* trigonal Cd5HgSSe5 [P3m1, trigonal]: DFT (LDA) cell volume per atom 26.5 Å³ per atom
* orthorhombic UAu2 [Cmmm, orthorhombic]: BEEF-vdW cell volume per atom 21.5 Å³ per atom; vs experiment: UAu2 (P-3m1): volume 20.30 Å³/atom (diffraction)
* triclinic CdBiAsO5 [P-1, triclinic], +3% equibiaxial strain in (001): MACE-MPA-0 (machine-learned potential) cell volume per atom 16.1 Å³ per atom
* hexagonal BiTeF [P6_3mc, hexagonal]: optB88-vdW cell volume per atom 27.8 Å³ per atom
* C4H20Al4Cl2P2O6 [P-1]: HSE06+D3 cell volume per atom 11.1 Å³ per atom
* monoclinic RhCoNi2Cu2 [Cm, monoclinic]: DFT (r2SCAN) (remark: doubtful) cell volume per atom 11.6 Å³ per atom
* orthorhombic Hf4TiAl3 [Fmmm, orthorhombic]: DFT (PBEsol) cell volume per atom 18.5 Å³ per atom
* Cs2NaScCl6 double perovskite [Fm-3m], +1% biaxial strain in the (001) plane: DFT (PBEsol) cell volume per atom 28.7 Å³ per atom
* WNb6 [I4/mmm]: DFT (r2SCAN) cell volume per atom 17.6 Å³ per atom
* tetragonal Au3TaTe4 [P-42m, tetragonal], +1% equibiaxial strain in (001): MACE-MPA-0 (machine-learned potential) (remark: doubtful: it relaxed to a cell whose proportions differ from the given one's by over 8%) cell volume per atom 31.7 Å³ per atom
* tetragonal CoCu2AuIn2 [P-4m2, tetragonal]: hybrid DFT (HSE06) cell volume per atom 16.4 Å³ per atom
* orthorhombic Hf5In3 [Cmmm, orthorhombic]: DFT (r2SCAN) cell volume per atom 21.6 Å³ per atom